{"compound": "AlTiN2", "space_group": "R-3m", "system": "dilute Cr impurity", "method": "r2SCAN meta-GGA", "chromium heat of solution [eV]": -1.33, "heat of solution of chromium at its solubility limit [eV]": -0.63, "misfit volume of Cr [Å3]": 1.0}
{"compound": "ErTaSi", "space_group": "P4/nmm", "method": "DFT (PBEsol)", "G-modulus [GPa]": 38, "Young's modulus [GPa]": 104}
{"compound": "beta-brass (CuZn)", "space_group": "Pm-3m", "method": "r2SCAN meta-GGA", "net spin moment [μB per atom]": 0.00}
{"compound": "In3AlO6", "space_group": "R-3", "method": "evGW0 from r2SCAN", "lowest direct quasiparticle bandgap at the evGW₀ level [eV]": 4.17}
{"compound": "Ba2Ca(BO3)2", "space_group": "C2/m", "experiment": "volume = 13.76 Å³/atom (diffraction)", "method": "r2SCAN meta-GGA", "cell volume per atom [A^3/atom]": 13.8}
{"compound": "Ca3Al2N4", "space_group": "P212121", "experiment": "volume = 13.71 Å³/atom (293 K, diffraction)", "method": "r2SCAN meta-GGA", "cell volume per atom [A^3/atom]": 13.6}
{"compound": "CaZn4Te5", "space_group": "P3m1", "system": "(10-10) facet", "method": "r2SCAN+rVV10", "surface energy σ [J/m^2]": 0.35}
{"compound": "TiNbAs", "space_group": "Pnma", "system": "(012) facet", "method": "r2SCAN meta-GGA", "E_vac − EF [eV]": 3.75}
{"compound": "Ti5Si3", "space_group": "I4/mcm", "system": "Vac_Ti⁰", "method": "DFT (PBEsol)", "change in net magnetic moment per vacancy [Bohr magnetons]": 0.00}
{"compound": "Nb4AlSb2", "space_group": "I4/mcm", "method": "r2SCAN meta-GGA", "K0 [GPa]": 127}
{"compound": "Zr4Zn3", "space_group": "P6/mmm", "system": "(10-13) facet", "method": "r2SCAN meta-GGA", "surface energy σ [J/m^2]": 1.75}
{"compound": "BaSr23Ca8O32", "space_group": "P4/mmm", "method": "r2SCAN0", "net spin moment [μB per atom]": 0.00}
{"compound": "MnP-type NiGe", "system": "(011) facet", "method": "PET-MAD", "adsorption energy of intact H2S from a machine-learned potential, with geometries optimized by the same potential [eV]": -0.52}
{"compound": "GdCd2Sn", "space_group": "P4/mmm", "system": "(111) facet, slab: large", "method": "RPBE", "hydrogen adsorption energy calculated with the RPBE functional [eV]": -0.17, "chlorine adsorption energy calculated with the RPBE functional [eV]": -1.81, "RPBE adsorption energy difference E_ads(H) − E_ads(Cl) [eV]": 1.63}
{"compound": "cubic perovskite SrTiO3", "method": "r2SCAN for the defects, against the other code's G0W0 band edges", "p-type limit of EF − EV(G0W0) [eV]": 1.19}
{"compound": "ThMgAu2", "space_group": "Fm-3m", "system": "(331) facet", "method": "r2SCAN meta-GGA", "remark": "perhaps lowered by a distortion", "surface energy σ [J/m^2]": 1.14}
{"compound": "ScSbSe3", "space_group": "P21/m", "method": "r2SCAN+D4", "cell volume per atom [A^3/atom]": 26.5}
{"compound": "PbTi2O5", "space_group": "Pmmn", "method": "r2SCAN+U", "G-modulus [GPa]": 37, "Young's modulus [GPa]": 89}
{"compound": "Ag2HfSe2S", "space_group": "Cmc21", "method": "r2SCAN+rVV10", "net spin moment [μB per atom]": 0.00}
{"compound": "Nb6Co7 μ phase", "method": "r2SCAN meta-GGA", "average vacancy-set energy [eV]": 2.04}
{"compound": "Hf2NbMn8Al", "space_group": "P3m1", "system": "(01-11) facet", "method": "r2SCAN meta-GGA", "surface energy σ [J/m^2]": 2.21}
{"compound": "Ba2MgTe3", "space_group": "Pnma", "method": "HSE06 hybrid DFT", "calculated Eg (direct) [eV]": 2.24}
{"compound": "Cu2HgSnSeS3", "space_group": "Cm", "method": "HSE06+D3", "net spin moment [μB per atom]": 0.00}
{"compound": "Sc4BiS2", "space_group": "Pnma", "method": "r2SCAN+rVV10", "formation enthalpy [eV per atom]": -1.48}
{"compound": "GaMoO2", "space_group": "P2/c", "method": "r2SCAN+rVV10", "net spin moment [μB per atom]": 0.00}
{"compound": "ordered AgGaTe1.5S0.5", "space_group": "C2", "system": "(101) facet", "method": "r2SCAN+rVV10", "E_vac − E_VBM [eV]": 5.34}
{"compound": "ordered Sb2Te1.5Se1.5", "space_group": "R3m", "method": "HSE06 hybrid DFT", "calculated Eg (direct) [eV]": 0.25}
{"compound": "Heusler Co2TaGa", "system": "(111) facet", "method": "r2SCAN+rVV10", "surface energy σ [J/m^2]": 3.17}
{"compound": "Ca4ZnO5", "space_group": "I4", "method": "r2SCAN meta-GGA", "energy separation to the next conduction band at the CBM [eV]": 2.26, "smallest separation ΔE_min to the next band for near-edge hole states [eV]": 0.00, "minimum eigenvalue of the hole effective-mass tensor [m_e]": 1.17, "largest principal effective mass of holes [m_e]": 8.56, "energy separation between the VBM and the opposite-spin valence band edge [eV]": 0.00, "splitting between the top two valence bands at the VBM [eV]": 0.24}
{"compound": "Hf3CSb", "space_group": "Cmcm", "method": "r2SCAN meta-GGA", "K0 [GPa]": 153}
{"compound": "ScCu4Al", "space_group": "Cmmm", "method": "r2SCAN meta-GGA", "formation enthalpy [eV per atom]": -0.28}
{"compound": "TiSn4O10", "space_group": "P-1", "method": "HSE06 hybrid DFT", "calculated E_gap [eV]": 3.68}